First-principles data

Compound; Space group; Method; Calculated band gap [eV]; measured
Mg4As2O; R-3; HSE; 1.44; -
ordered BSe0.4S0.6; R-3m; HSE; 2.65; -
TlZn2IrSe4; P-3m1; HSE; 1.30; -
Sn2GeO6; P21/c; HSE; 3.21; -
MnAlTi5TaO16; Cmm2; r2SCAN+U; 1.51; -
FeNiSi; Pnma; r²SCAN; 0.00; -
La12GaSn2VO24; R-3; HSE; 1.78; -
BeAlGeN3; P21; HSEsol; 5.31; -
V2MnSi6; C222; r²SCAN; 0.00; -
HfTi2O6; C2/c; HSE; 4.04; -
Sr3Al2O5Te; P4/mmm; DD-r2SCANH with spin-orbit coupling; 2.32; -
Nb11RuSi24; C222; r²SCAN; 0.00; -
CsGdIn7Ga3Te12; I222; HSE; 0.62; -
ZnBeTe2; Pna21; HSE; 2.78; -
CaYCuAs2; P63mc; HSE; 0.28; -
Cu4Mg3TeO8; C2/m; HSE; 1.69; -
ReGaSi; Fdd2; r2SCAN+rVV10; 0.46; -
tausonite (SrTiO3); -; DD-r2SCANH with spin-orbit coupling; 3.73; band gap = 3.25 eV (cubic perovskite)
KNa2PO4; I-42m; HSE; 6.17; -
LuBeAlO4; Pnma; DD-RSH-CAM with spin-orbit coupling; 8.46; -
ordered W0.5Mo0.5S2; P-6m2; HSE; 1.44; W0.5Mo0.5S2 (alloy, P63/mmc): band gap = 1.4 eV (photoluminescence at ambient conditions)
PdRuSi2Te2; P21/c; HSE; 0.24; -
C5H6O2N2; Ibam; HSE; 4.46; -
YPd4Cu; I4/mmm; r²SCAN; 0.00; -
Zn4Re2Te3O20; P-3; HSE; 1.79; -
Hf4B2AsTe; Pmma; r²SCAN; 0.00; -
Ti2Ta3W2N8; P63/mmc; r²SCAN; 0.00; -
Rb3MnRh2Sn4O14; P-1; HSE; 2.99; -
La2ScAlO6; P21/c; TASK; 5.43; -
Ca15CdIn31AlO64; R3m; HSE; 3.31; -
Be3GePN5; Pna21; HSE; 6.34; -
Bi2Ti2O7; Ima2; HSE; 3.75; Bi2Ti2O7 (Fd-3m): band gap = 3.0 eV